According to r²SCAN, As2 F2 O1 Sr2 Ti2 in I4/mmm has a V/N of 17.7 Å³ per atom.
According to GGA-PBE, Hf5 N8 Si1 in F-43m has a V/N of 12.6 Å³ per atom.
At the PET-MAD-S 1.6 (machine-learned potential) level, ZrWSiN in R3m (at 5 GPa) (remark: doubtful: it relaxed to a cell whose proportions differ from the given one's by over 8%) shows a V/N of 13.5 Å³ per atom.
According to GGA-PBEsol, Co5 Ni1 Si3 in Amm2 has a V/N of 10.9 Å³ per atom.
At the CHGNet 0.3.0 (machine-learned potential) level, C1 Si1 in P6$_3$/mmc (-1% uniaxial deformation along [11-20]) shows a V/N of 8.3 Å³ per atom. In the lab, unstrained C1 Si1 (R3m) shows a volume of 10.36 Å³/atom (diffraction).
According to PBE+D3(BJ), Ag2 F6 V1 in P-3m1 has a V/N of 19.1 Å³ per atom.
At the r²SCAN level, Al1 Co1 in P2$_1$3 shows a V/N of 11.9 Å³ per atom.
According to PBE+D3(BJ), Hf1 S2 Se2 Zr1 in P-3m1 (+3% uniaxial deformation along [1-100]) has a V/N of 23.4 Å³ per atom.
At the GGA-PBEsol level, alpha-quartz SiO$_2$ shows a V/N of 12.9 Å³ per atom. Measurements on it find a volume of 13.03 Å³/atom (diffraction).
According to MACE-MPA-0+D3(BJ) (machine-learned potential), Au1 F4 In1 in Cmmm has a V/N of 17.7 Å³ per atom.
According to PET-OMAD-S (machine-learned potential), RhSi in P21/c (-3.6% uniaxial strain along [001]) has a V/N of 12.7 Å³ per atom. Experiment gives unstrained RhSi (P21/c) a volume of 13.04 Å³/atom (diffraction).
At the rigid-ion Morse (force field) level, Mg5 O6 Zn1 in P2/m (-2.4% uniaxial deformation along [001]) shows a V/N of 9.3 Å³ per atom.